Computed values

## Sr3V2O8 (space group R-3m)
revTPSS results
mean atomic volume: 14 Å³/atom
expt.: volume = 14.10 Å³/atom (diffraction)

## Cu5Sn (space group R32)
DFT-r2SCAN results
mean atomic volume: 13 Å³/atom

## Al4AsB2P5 (space group P3m1), biaxially strained by +0.75% in the (0001) plane
DFT-HSE06 results
mean atomic volume: 18 Å³/atom

## Au2CaLi2Y (space group Cm)
OFR2 results
mean atomic volume: 21 Å³/atom

## AgBHg2Se4 (space group I-4), biaxially strained by +0.8% in the (001) plane
DFT-r2SCAN results
mean atomic volume: 24 Å³/atom

## AgZn2Al (space group I-4m2)
DFT-r2SCAN results
mean atomic volume: 15 Å³/atom

## Al2O5Zr (space group Cmcm), biaxially strained by -0.5% in the (001) plane
rigid-ion Morse (force field) results
mean atomic volume: 11 Å³/atom

## Sr2CaGaN3 (space group P4/mmm)
SevenNet-l3i5 (machine-learned potential) results
mean atomic volume: 19 Å³/atom